Calculated properties

When Re3WC2 (No. 187) is calculated with DFT-r2SCAN, the intrinsic resistivity at 300 K is 17 micro-ohm cm.
We ran HSE06, with r2SCAN's spin-orbit correction on ordered Hg0.75Cd0.25Br2 (No. 166) (wavelength: 355, thickness: 2000, diameter: 50, bias: 3, gap: HSE06, bands: semilocal) and found that its calculated band gap energy Eg of the photodiode material is 2.72 eV.
When GeS (Cmcm) is calculated with DFT-HSE06, the calculated minimum direct energy gap is 1.15 eV and the calculated energy gap including spin-orbit interaction is 0.90 eV. Experimentally, GeS (Pnma) has a smallest direct gap of 1.6 eV (single crystal, room-temperature absorption). Experimentally, GeS (phase not stated) has a band gap of 1.65 eV (indirect, bulk).
We ran r2SCANh on Ta2SnO6 (No. 15) and found that its static εr is 63.